| formula | space group | case | method | remark | result | measured |
|---|---|---|---|---|---|---|
| tetragonal CsK2RbI2Br2 | #119 | - | GGA-PBE | - | polycrystalline shear wave velocity 1.304 km s⁻¹; Debye temperature (elastic) 119.2 K | - |
| 2H-tungsten(IV) telluride | - | free-standing 2D crystal, 1 ML | PBE+rVV10L | - | ionization potential (IP) 4.73 eV | - |
| tetragonal strontium gallium tantalate | #87 | Cl at the O position (Cl_{O}) (6-fold site), 1 out of 24 | GGA-PBE | - | lattice parameter a 5.605 Å; c-axis lattice parameter 8.349 Å; average distance from the dopant site to its 2 nearest neighbors 2.401 Å; relative change in volume per atom 3.515 % | - |
| rhombohedral InGaSSe | #160 | free-standing 2D crystal, 1 ML | HSE06@PBE | - | calculated smallest valence-to-conduction band gap at the same k-point 2.759 eV | - |
| orthorhombic Cu3Al | #59 | - | DFT-LDA | - | density of states N(E) averaged over approximately E_F ± 0.4 eV 0.314 states/eV per atom | - |
| hexagonal HfNi3 | #194 | (0001) face, 8.6 Å thick layer | r²SCAN | - | work function 4.82 eV | - |
| Nb2C | P-3m1 | (11-20) surface, 7.8 Å film | SevenNet-l3i5 (machine-learned potential) | - | surface energy 2.66 J/m2 | - |
| orthorhombic Mo2Re | #69 | - | PET-OMat-S (machine-learned potential) | - | E_form 0.07 eV per atom | - |
| C40 niobium disilicide | #181 | (0001) face, 8.8 Å thick layer | GGA-PBE | - | surface energy 2.25 J/m2 | - |
| tetragonal Ba2ZrTiO6 | #99 | - | GGA-PBEsol | - | E_form -3.34 eV per atom | - |
| rhombohedral Ga4AlSb5 | #160 | - | PW91 | doubtful: it includes the strain energy of another functional's geometry | E_form -0.16 eV per atom | - |
| CoV2O6 | C2/m | - | GGA-PBEsol | - | lattice parameter a 9.827 Å; lattice constant b 3.260 Å; c-axis lattice parameter 6.963 Å | a = 9.229, b = 3.503, c = 6.597 Å (4 K, neutron powder diffraction, on the paper's own axes) |
| tetragonal KNaMg2As2 | #99 | neutral K vacancy (V_{K}), 24-atom supercell, referenced to the pure elements | PET-OMat-S (machine-learned potential) | - | E_form 1.54 eV | - |
| CaZn2Sb2 | - | (10-11)-cut slab, ~14 Å thick | GGA-PBE | - | ionization potential (IP) 3.95 eV | - |
| Pb2TeS | R-3m | (11-20) surface, 8.7 Å film | GGA-PBE | doubtful: it includes the strain energy of another functional's geometry | surface energy 0.21 J/m2 | - |
| LaYAl2O6 | Imm2 | Hg substituting for Al, 1 in 8 | r²SCAN | - | net magnetic moment of the simulation cell (spin only) 1 μ_B; max. atomic spin moment m_s 0.225 μ_B | - |